Simulation summary

Task: estimate the MN15 result for Mg2BeHg3Te6 (P3m1).
Answer: theoretical band gap 1.72 eV

Task: estimate the DSH result for alpha-PbO2-type SnO2 (+1.8% shear strain between [010] and [100]).
Answer: theoretical band gap 4.33 eV
In the lab, SnO2 (Pbcn) shows a band gap of 3.74 eV (film, optical transmission).

Task: estimate the r2SCAN result for LaPdMnGe2 (I-4m2) (at 5 GPa).
Answer: theoretical band gap 0.00 eV

Q: What does LDA give for Na2YBiTeSe3 (Pm)?
A: The theoretical band gap is 1.60 eV.

Task: estimate the HSE12 result for ordered BeZnTe0.5Se1.5 (Pm) (+1% biaxial strain in the (100) plane).
Answer: theoretical band gap 2.62 eV

Task: estimate the rev-vdW-DF2 result for ordered W0.5Mo0.5S0.25Se1.75 (P3m1).
Answer: theoretical band gap 0.56 eV

Q: What does evGW0@r²SCAN give for ordered Mg0.25Hg0.75Te0.25Se0.75 (Cm)?
A: The theoretical band gap is 0.55 eV.

Q: What does r²SCAN+D3(BJ) give for Bi2OS2 (P4/nmm) (+1.5% biaxial strain in the (110) plane)?
A: The theoretical band gap is 1.11 eV.
When Bi2OS2 (P4/nmm) is measured, the optical gap is 0.99 eV (from a Tauc plot that assumes a direct transition, at an unstated temperature, by diffuse reflectance, on a powder).

Task: estimate the r2SCAN result for B2 YRh.
Answer: theoretical band gap 0.00 eV

Task: estimate the vdW-DF3-opt2 result for NbNi (P4/mmm).
Answer: theoretical band gap 0.00 eV

Q: What does SCAN+rVV10 give for Ca2NH (P-3m1)?
A: The theoretical band gap is 1.89 eV.

Task: estimate the HSE06 result for HfZrNiSi3 (Amm2).
Answer: theoretical band gap 0.00 eV

Task: estimate the r2SCAN result for TiWZn4 (F-43m).
Answer: theoretical band gap 0.00 eV

Q: What does r²SCAN50 give for B2PSb (R3m) (+3% biaxial strain in the (11-20) plane)?
A: The theoretical band gap is 2.68 eV.

Q: What does WC give for ordered Ta0.25Nb0.75VAl (Pmm2) (+1% biaxial strain in the (001) plane, other dimensions held)?
A: The theoretical band gap is 0.00 eV.

Q: What does TPSSh give for Ga2Al2As2PSb (P2)?
A: The theoretical band gap is 1.04 eV.

Q: What does MS1 give for chalcopyrite CuGaTe2?
A: The theoretical band gap is 0.45 eV.
When it is measured, the band gap is 1.24 eV (chalcopyrite, direct).

Q: What does HSE06 give for LaMo2Si2C (P4/mmm)?
A: The theoretical band gap is 0.00 eV.

Q: What does rev-vdW-DF2 give for BrF5 (Cmc2_1) (at 4.5 GPa)?
A: The theoretical band gap is 3.43 eV.

Q: What does PBEsol give for NaInO2 (R3m)?
A: The theoretical band gap is 1.86 eV.
In experiments on NaInO2 (R-3m), the band gap is 3.9 eV (powder).

Q: What does HSE06 give for NiIrCo2 (F222)?
A: The theoretical band gap is 0.00 eV.

Task: estimate the SCAN0 result for Lu4N2TeSSe (Cm).
Answer: theoretical band gap 2.80 eV

Q: What does LDA give for CsKRbIrH6 (F-43m)?
A: The theoretical band gap is 3.08 eV.

Task: estimate the sX-LDA result for rocksalt CdS.
Answer: theoretical band gap 0.97 eV
Experiment gives CdS (wurtzite, P63mc) a band gap of 2.45 eV.